First-principles data

LaRu [P63/mmc], neutral C interstitial, 32-atom cell, from the pure elements
functional: DFT (PBEsol)
remark: doubtful
defect formation energy: 0.96 eV

SrLa3Al8 [P3m1], Ga substituting for Al (site 1 of 4), 1 in 24
functional: SCAN+rVV10
remark: doubtful: it includes the strain energy of another functional's geometry
substitution energy: -0.24 eV

triclinic HgGa₂Te₂Se₂ [P1, #1]
functional: PET-OMAD-S (machine-learned potential)
volume: 28.4 Å³ per atom

tetragonal La₂Au₄ZnGa₃ [P4̄m2, #115], In dopant on a Ga site (InGa) (5-fold site), substituted fraction x = 1/12
functional: DFT (r2SCAN)
lattice constant a: 4.492 Å
lattice constant c: 10.41 Å
mean distance from the doped site to its 5 nearest neighbours: 2.748 Å
change in volume per atom: 1.004 %

hexagonal HfGe₂ (hafnium digermanide) [P6₂22, #180], (0001) surface, d_slab = 7.0 Å
functional: DFT (PBEsol)
work function: 3.89 eV

Al (aluminium), (001) surface, d_slab = 8.0 Å
functional: DFT (PBEsol)
work function: 4.33 eV
lab value: work function 4.41 eV (fcc, (001) face)

trigonal Mg₂SeI₂ [P3̄m1, #164], nanosheet, 1 layer thick
functional: optB86b-vdW
ionization potential: 6.26 eV

RhPt [R-3m], (10-11) surface, 4.7 Å film
functional: hybrid DFT (HSE06)
remark: doubtful: it includes the strain energy of another functional's geometry
surface energy: 2.13 J/m²

orthorhombic NiPtAl [Pnma, #62]
functional: DFT-LDA
calculated band gap: 0.00 eV

monoclinic Y₃Ag₈ [C2/m, #12], (001) surface, d_slab = 10.9 Å
functional: HISS
work function: 3.94 eV

tetragonal CsO₄Br [I4₁/amd, #141], (001) surface, d_slab = 18.5 Å
functional: SevenNet-l3i5 (machine-learned potential)
surface energy: 0.07 J/m²

tetragonal CsMgBi [P4/nmm, #129], (100) surface, d_slab = 10.0 Å
functional: DFT (r2SCAN)
ionization potential: 3.10 eV

Si5Ge3Sn2 [Cm]
functional: DFT (r2SCAN)
volume: 23.5 Å³ per atom

orthorhombic WCrO₄ [Cmmm, #65], (010) surface, d_slab = 10.0 Å
functional: hybrid DFT (HSE06)
remark: not the ground state; doubtful: it includes the strain energy of another functional's geometry
surface energy: 0.93 J/m²

Fe2Sb3 [R-3c], (10-11) surface, 7.8 Å film
functional: HISS
net moment: 1.00 μB per atom

hexagonal FeGa₂Al₆ [P6̄2m, #189]
functional: WC
net moment: 0.04 μB per atom

SrCa2YPt [P4/mmm], neutral Ca-on-Y antisite, 30-atom cell
functional: DFT (r2SCAN)
density of states within about 0.4 eV of the Fermi level: 0.750 states/eV per atom

tetragonal LaNiAgSi₂ [P4/nmm, #129], (100) surface, d_slab = 4.2 Å
functional: HISS
calculated band gap: 0.00 eV

tetragonal BaMnFeAs₂ [I4̄m2, #119], (100) surface, d_slab = 3.9 Å
functional: hybrid DFT (HSE06)
remark: doubtful: it includes the strain energy of another functional's geometry
surface energy: 0.66 J/m²

MoN [P63/mmc]
functional: DFT (r2SCAN)
lattice constant a: 2.845 Å
lattice constant c: 11.40 Å

hexagonal Y₄IrSi₇ [P6̄m2, #187], middle impurity pair
functional: DFT (r2SCAN)
remark: doubtful
density of states within about 0.4 eV of the Fermi level: 0.335 states/eV per atom

BaAg2SnS2Se2 [C2]
functional: DFT (PBEsol)
shear modulus (Hill average): 14.52 GPa
Young's modulus (Hill average): 38.59 GPa
Poisson's ratio (Hill average): 0.329
longitudinal speed of sound in a polycrystal: 3.186 km/s
transverse speed of sound in a polycrystal: 1.610 km/s
elastic Debye temperature: 182.1 K

RuPdGa2 [Fm-3m], Fe substituting for Ru, 1 in 8
functional: DFT (PBEsol)
density of states within about 0.4 eV of the Fermi level: 0.445 states/eV per atom
spin polarisation near the Fermi level: 4.06 %
net spin moment of the cell: 1.082 μB
largest spin moment on one atom: 1.420 μB

tetragonal HfNb₂Ga₂ [P4/mbm, #127], (100) surface, d_slab = 14.0 Å
functional: hybrid DFT (HSE06)
calculated band gap: 0.00 eV

monoclinic TaW₃Mo₃N₇ [Cm, #8]
functional: TM
density of states within about 0.4 eV of the Fermi level: 0.492 states/eV per atom

tetragonal Pt₂CuAl [P4/mmm, #123], Ge dopant on a Cu site (GeCu), substituted fraction x = 1/8
functional: r2SCAN+D3(BJ)-ATM
density of states within about 0.4 eV of the Fermi level: 0.221 states/eV per atom

orthorhombic BiO₂ (dibismuth tetroxide) [Pnna, #52], As dopant on a Bi site (AsBi) (site 1 of 2), substituted fraction x = 1/16
functional: hybrid DFT (HSE06)
calculated widest gap near the Fermi level: 2.005 eV
calculated gap between filled and empty levels: 2.005 eV
lab value: undoped BiO2 (C2/c): optical gap 2.0 eV (at an unstated temperature)

tetragonal RuPt₂Ni₂Al₅ [P4mm, #99], Sn dopant on an Al site (SnAl) (site 2 of 5), Sn doping level: 4%
functional: DFT (r2SCAN)
lattice constant a: 3.020 Å
lattice constant c: 14.56 Å
mean distance from the doped site to its 14 nearest neighbours: 2.834 Å
change in volume per atom: 1.175 %

BaAuGe2 [Cmcm]
functional: PET-MAD-S 1.6 (machine-learned potential)
shear modulus (Hill average): 29.28 GPa
Young's modulus (Hill average): 75.54 GPa
Poisson's ratio (Hill average): 0.290
longitudinal speed of sound in a polycrystal: 3.495 km/s
transverse speed of sound in a polycrystal: 1.902 km/s
elastic Debye temperature: 217.2 K

cubic Au₄Al [P2₁3, #198], (001) surface, d_slab = 3.5 Å
functional: N12
remark: doubtful
density of states within about 0.2 eV of the Fermi level: 0.305 states/eV per atom

orthorhombic PdNi₃B₂ [Fmm2, #42], (110) surface, d_slab = 5.6 Å
functional: DFT (PBEsol)
work function: 4.99 eV

rhombohedral Mg₂AgO₆I [R3, #146]
functional: r2SCANh
calculated widest gap near the Fermi level: 2.195 eV
calculated gap between filled and empty levels: 1.975 eV